Computed values

| Crystal | Space group | System | Method | Remark | net magnetic moment μ [μB per atom] | observed |
|---|---|---|---|---|---|---|
| orthorhombic MnPbSeTe | Pmn2₁ | - | PBEsol+SOC | not the ground state | 1.24 | - |
| trigonal VWS₂Te₂ | P3m1 | - | DFT-HSE06 | - | 0.17 | - |
| L12 FePt3 | Pm-3m | - | DFT-r2SCAN | not the ground state | 1.19 | Fe0.25Pt0.75 (alloy, Fm-3m): saturation moment per atom = 0.94 μB (4.2 K, magnetization) |
| NbVF6 | I4/mmm | - | OFR2 | - | 0.00 | - |
| trigonal MgMn₃Se₃Te | P3m1 | - | v2-sregTM | not the ground state | 1.87 | - |
| tetragonal Rb₂MoOBr₅ | I4mm | - | DFT-PBEsol | - | 0.11 | - |
| MgCr2SnO6 | R3 | - | DFT-r2SCAN | - | 0.60 | - |
| rhombohedral InVO₂ | R3̄m | shear strain of +3% between the [0001] and [11̄00] directions | DFT-HSE06 | - | 0.50 | - |